First-principles data

ordered In₀.₅Ga₀.₅N (space group P3m1), P = 6 GPa by PET-OMAD-S (machine-learned potential) => mean atomic volume 13 Å^3/atom
Mg2ZrSnO6 (space group Fm-3m) by rSCAN => mean atomic volume 13 Å^3/atom
Ga₃BAs₄ (space group R3m) by GFN1-xTB (tight binding) => mean atomic volume 21 Å^3/atom
CdHgAsBr (space group R3m) by DFT-r2SCAN => mean atomic volume 32 Å^3/atom
MgPbBi2 (space group P4/mmm) by DFT (LDA) => mean atomic volume 28 Å^3/atom
PtBi (space group Pm-3m) by DFT-PBEsol => mean atomic volume 21 Å^3/atom; vs expt.: PtBi (P63/mmc): volume 22.13 Å³/atom (diffraction)
Fe₂IrNi (space group P2/m) by SevenNet-l3i5 (machine-learned potential) (remark: not the ground state) => mean atomic volume 12 Å^3/atom
B1 SiC by DFT (LDA) => mean atomic volume 8 Å^3/atom; vs expt.: SiC (R3m): volume 10.33 Å³/atom (diffraction)
ordered Ga₀.₅Al₀.₅P (space group P3m1), P3m1 atomic arrangement with 25% mixed pairs by GFN1-xTB (tight binding) => mean atomic volume 22 Å^3/atom
MoReS₂Te₂ (space group P-6m2) by PBE+D3(BJ) => mean atomic volume 21 Å^3/atom
Pb₄Sn₃Se₇ (space group R-3m), (0001) biaxial strain, ε = +2% by vdW-DF => mean atomic volume 32 Å^3/atom
CdZn₂S₃ (space group P3m1) by PET-MAD-S 1.6 (machine-learned potential) => mean atomic volume 21 Å^3/atom